In experiments on Sr3Ti2O7 (I4/mmm), a = 3.898, c = 20.341 Å (powder, 300 K, X-ray diffraction). Within vdW-DF3-opt2, Ruddlesden–Popper Sr3Ti2O7 [I4/mmm] is found to have a lattice parameter along the a axis of 3.899 Å and a cell length c of 20.326 Å.